Simulation summary

Ca2PtRh3 [R-3m, rhombohedral] (at 7.5 GPa) was studied in optB88-vdW, where its density of states within about 0.2 eV of the Fermi energy equals 0.759 states/eV per atom. GeN8Si4Sn [Pm, monoclinic] ([100] axis strained uniaxially by -0.5%) was studied in DFT-PBEsol, where its strain energy E_s equals 0.195 meV atom⁻¹ and its uniaxial stress (tension positive) equals -0.930 GPa. Within PBEsol+DMFT, N3OTi4 [Cmmm, orthorhombic] is found to have a maximum long-time d-shell magnetic moment in the paramagnetic phase of 0.096 Bohr magnetons, a largest instantaneous d-shell moment m_inst of 1.450 Bohr magnetons and a quasiparticle mass enhancement of 1.213. Within DFT-PBEsol, Bi2O6Te [Cmce, orthorhombic] is found to have a theoretical bandgap of 1.33 eV. Al6AsGa2N6P [Cm, monoclinic] ([100] axis strained uniaxially by +1%) was studied in DFT-PBEsol, where its strain energy E_s equals 0.972 meV atom⁻¹ and its uniaxial stress (tension positive) equals 2.486 GPa. Ta2VSiC4 [P3m1] was studied in DFT (LDA), where its density of states within about 0.2 eV of the Fermi energy equals 0.396 states/eV per atom. In6AlPSb6 [Imm2] was studied in DFT-r2SCAN, where its ρ equals 5.350 g/cm³, its mean NN distance equals 2.722 Å, its lattice parameter along the a axis equals 4.513 Å, its unit cell dimension b equals 31.89 Å, its c-axis lattice parameter equals 6.372 Å and its ⟨d_NN⟩ (In site, 4-fold coordination) equals 2.801 Å. Within DFT-PBEsol, AuH [P6_3mc, hexagonal] is found to have a ρ of 14.29 g/cm³, a lattice parameter along the a axis of 3.015 Å, a c-axis lattice parameter of 5.845 Å and a ⟨d_NN⟩ (Au site, 4-fold coordination) of 1.963 Å. CuFeO2 [C2/m, monoclinic] was studied in SevenNet-0 (machine-learned potential) (remark: doubtful), where its V/N equals 11.8 Å^3/atom. Experimentally, CuFeO2 (R-3m) has a volume of 11.41 Å³/atom (diffraction). Within LDA+U, C12H14MnN4O14 [P-1, triclinic] (at 1.5 GPa) is found to have a maximum atom-resolved spin moment of 3.894 Bohr magnetons. Within BEEF-vdW, Mn2Mo3Ni3Pt2 [P4/mmm, tetragonal] (+1% (110) biaxial strain) is found to have a density of states within about 0.2 eV of the Fermi energy of 0.840 states/eV per atom, a near-E_F spin polarization of -6.89 % and a maximum atom-resolved spin moment of 3.445 Bohr magnetons. Pb2Hg2SSe3 [Cm] was studied in MACE-MPA-0 (machine-learned potential) (remark: doubtful: it relaxed to a cell whose proportions differ from the given one's by over 8%), where its formation energy from the elements equals -0.32 eV/atom. Mn3Pt [Pm-3m, cubic] was studied in rMS-RPBEl (remark: not the ground state; doubtful), where its formation energy from the elements equals -0.03 eV/atom. Hf2O6SnSr [P4/mmm, tetragonal] was studied in SevenNet-0 (machine-learned potential), where its V/N equals 14.2 Å^3/atom. Within MACE-MPA-0 (machine-learned potential), Br6K2Ta [Fm-3m, cubic] ([110] axis strained uniaxially by +2.4%) is found to have a V/N of 34.7 Å^3/atom. N4WZr4 [I4/m, tetragonal] was studied in PET-OMAD-S (machine-learned potential), where its formation energy from the elements equals -1.58 eV/atom. C10H6Se2 [P-1, triclinic] (at 1.5 GPa) was studied in DFT (LDA), where its theoretical bandgap equals 2.00 eV. Within BEEF-vdW, Hf4In3Zn [I4/mmm, tetragonal] is found to have a density of states within about 0.2 eV of the Fermi energy of 0.728 states/eV per atom. Within DFT-PBEsol, HfSnW2O10 [Cm] (remark: doubtful) is found to have an effective mass of electrons of 0.44 m₀. C18H16Cl2N4Pd [P-1, triclinic] was studied in DFT-r2SCAN (remark: doubtful), where its directionally averaged hole effective mass (harmonic mean) equals 8.103 m₀. Within rev-vdW-DF2, HfLa2Pt4Ti2Zr [C222, orthorhombic] is found to have a density of states within about 0.2 eV of the Fermi energy of 0.801 states/eV per atom. Within rVV10, V2SnPt2Se10 [Cm] is found to have a formation energy from the elements of -0.43 eV/atom. Fe3Hf4Rh [P4/mmm, tetragonal] was studied in HSE12s, where its theoretical bandgap equals 0.00 eV. Within r2SCAN+rVV10, CdGe2I2O2 [C2/m, monoclinic] is found to have a V/N of 23.1 Å^3/atom. Within DFT-PBEsol, BaMn2Ge2 [I4/mmm] (-1% biaxial strain in the (001) plane) is found to have a lattice parameter along the a axis of 3.988 Å, a c-axis lattice parameter of 12.62 Å, a ρ of 6.494 g/cm³, a mean NN distance of 2.586 Å, a shortest Ge nearest-neighbour distance of 2.391 Å and a distance from Ge to its farthest first-shell neighbor of 2.391 Å. When unstrained BaMn2Ge2 (I4/mmm) is measured, a = 4.473, c = 10.98 Å (270 K, neutron powder diffraction). Within DFT (LDA), 3R β-CuCNS [R3m] is found to have a formation energy from the elements of 0.10 eV/atom. BCo2 [I4/mcm, tetragonal] ([110] axis strained uniaxially by +0.5%) was studied in DFT-PBEsol, where its magnetization M equals 0.60 μB/atom. In experiments on BCo2 (I4/mcm), the net moment is 0.54 μB/atom (at a low temperature, by magnetometry, on a single crystal). Within DFT-PBEsol, Cd2Mg2S5Zn [Cm, monoclinic] (remark: doubtful) is found to have a directionally averaged hole effective mass (harmonic mean) of 0.488 m₀. Within DFT-PBEsol, Ba4I4Si [C2/m, monoclinic] is found to have a V/N of 46.3 Å^3/atom. Within GW (G0W0@PBEsol), AlCu2InO4 [P2/m, monoclinic] is found to have a theoretical minimum direct band gap of 2.352 eV. Within optB88-vdW, La2Ru2SnSi [P4mm] (remark: doubtful: it includes the strain energy of another functional's geometry) is found to have a formation energy from the elements of -0.61 eV/atom. Within DFT-r2SCAN, Au3W [Pmmn, orthorhombic] is found to have a formation energy from the elements of 0.55 eV/atom.